Calculated properties

Compound	Space group	System	Theory	Remark	Result	experiment
SiC (silicon carbide)	Cmc2₁, orthorhombic	-	r2SCAN	-	density ρ 3.12 g cm⁻³; ΔE vs. competing phases 82 meV per atom; cohesive energy Ec 6.36 eV per atom	SiC (phase not stated): density = 3.21 g/cm³ (platelets), cohesive energy = 1185 kJ/mol
Cs₂MnBr₂Cl₄	I4/mmm, tetragonal	-	r²SCAN+U+rVV10	-	current spin polarization along the optimal direction 0.0 %; largest altermagnetic band splitting 0.00 eV; mean altermagnetic spin-splitting energy ⟨ΔE⟩ 0.000 eV	-
inverse spinel lithium tetrafluoronickelate(II)	P4₁22, tetragonal	-	r2SCAN	-	density ρ 3.51 g cm⁻³; ΔE vs. competing phases 3 meV per atom; cohesive energy Ec 4.39 eV per atom	Li2NiF4 (inverse spinel, Fd-3m): density = 3.44 g/cm³
Sr₅Sn₂P₆	Pbam, orthorhombic	-	r2SCAN	-	electronic part of the relative permittivity at the r²SCAN level 8.54	-
La2CoCrO6	P21/c	-	HSE06	-	formation energy from the elements -2.7 eV per atom	-
PtAl	Fm3̄m, cubic	-	r2SCAN	-	density ρ 11.15 g cm⁻³; cohesive energy Ec 5.25 eV per atom; total DOS at the Fermi energy 0.349 per eV per atom	PtAl (P213): density = 12.8 g/cm³ (X-ray)
Fe₂OF₃	P2₁, monoclinic	-	r²SCAN+U	-	atomic volume 12 A^3/atom	-
LuB2C2	P4/mbm	-	r2SCAN	-	bulk modulus B 193 GPa	-
MnTcBr₆	P3̄1m, trigonal	-	r²SCAN+U+rVV10	the magnetic order is undecided	maximum local moment m_max 4.48 Bohr magnetons; saturation magnetic polarisation Js 0.00 T; energy of the lowest non-ferromagnetic order relative to the ferromagnetic state -67.8 meV per magnetic atom	-
KTiNbO5	P21/m	-	r2SCAN	-	formation energy from the elements -3.0 eV per atom	-
TeOBr₂Cl₂	P1, triclinic	-	r²SCAN with spin-orbit coupling	-	r²SCAN spin-splitting energy ΔE at the VBM 80 meV; Rashba spin-orbit coupling strength at the top of the valence band in r2SCAN 0.32 eV Å; single-axis spin fraction at the valence band edge in r²SCAN 99 %; r2SCAN overall share of valence-band-edge spins along a single axis 99 %; r2SCAN spin splitting at the conduction band minimum 110 meV	-
Na₂Ta₄W₅H₁₁	I4̄m2, tetragonal	-	r2SCAN	-	atomic volume 11 A^3/atom	-
ThNiPb	F-43m	-	r2SCAN	-	magnetic moment 0.0 Bohr magnetons per atom	-
Li3Ni4O7	R3	-	r2SCAN	-	maximum local moment m_max 1.49 Bohr magnetons; saturation magnetic polarisation Js 0.10 T; energy of the lowest non-ferromagnetic order relative to the ferromagnetic state -50 meV per magnetic atom	-
K₂NaAuH₅	I4/mcm, tetragonal	-	r2SCAN	-	density ρ 3.28 g cm⁻³; cohesive energy Ec 2.14 eV per atom; total DOS at the Fermi energy 0.163 per eV per atom	-
lambda-manganese dioxide	-	-	r²SCAN+U	-	atomic volume 11 A^3/atom	MnO2 (P42/mnm): volume = 9.25 Å³/atom (diffraction)
K₂Te₃ (potassium tritelluride)	Cmc2₁, orthorhombic	-	r²SCAN+rVV10	-	first-step O₂ uptake by mass 5.2 %	-
Rb₂Sr(TeO₃)₂	R3̄m, rhombohedral	-	r²SCAN+rVV10	-	bulk modulus B 38 GPa	-
SrMnP₂	P2₁/m, monoclinic	-	r2SCAN	-	maximum local moment m_max 3.63 Bohr magnetons; saturation magnetic polarisation Js 0.00 T; absolute spin polarisation at the Fermi level 0.0 %; energy of the lowest non-ferromagnetic order relative to the ferromagnetic state -551 meV per magnetic atom	-
TlZnCl₃	Cmcm, orthorhombic	-	r2SCAN	-	electronic part of the relative permittivity at the r²SCAN level 4.22	-
Ca₂CuO₂F₂	I4/mmm, tetragonal	-	r²SCANh	-	formation energy from the elements -3.0 eV per atom	-
EuNiGa4	Cmcm	-	r2SCAN	-	magnetic moment 0.0 Bohr magnetons per atom	-
Li₃InF₆	R3, rhombohedral	-	PBE	-	formation energy from the elements -2.8 eV per atom	-
CuNiO₂	C2/m, monoclinic	transition: Néel	r²SCAN linear response	-	Curie-Weiss temperature from linear response -241 K	-
LiHCl₂	P4̄2₁m, tetragonal	-	optB86b-vdW	-	calculated Eg^dir 6.12 eV	-
K₂MnAuF₈	C2/m, monoclinic	-	r²SCAN+U+rVV10	-	maximum local moment m_max 3.24 Bohr magnetons; saturation magnetic polarisation Js 0.00 T; energy of the lowest non-ferromagnetic order relative to the ferromagnetic state -1 meV per magnetic atom	-
Cs₃Mn₂F₉	C2, monoclinic	-	r²SCAN+U+rVV10	the magnetic order is undecided	magnetic moment 0.6 Bohr magnetons per atom	-
SrThTe₂	R3̄m, rhombohedral	-	r²SCAN+rVV10	-	formation energy from the elements -1.5 eV per atom	-
Li4CrS2Br3	P-3m1	-	r2SCAN	-	atomic volume 18 A^3/atom	-
CaHo₂Te₄	R3̄m, rhombohedral	-	PBE	4f moments left out	magnetic moment 0.0 Bohr magnetons per atom	-
CrVO₃	R3̄, rhombohedral	-	PBE	-	magnetic moment 0.0 Bohr magnetons per atom	-
NaLiSb₂O₄	Pc, monoclinic	-	PBE	-	calculated band gap 3.1 eV	-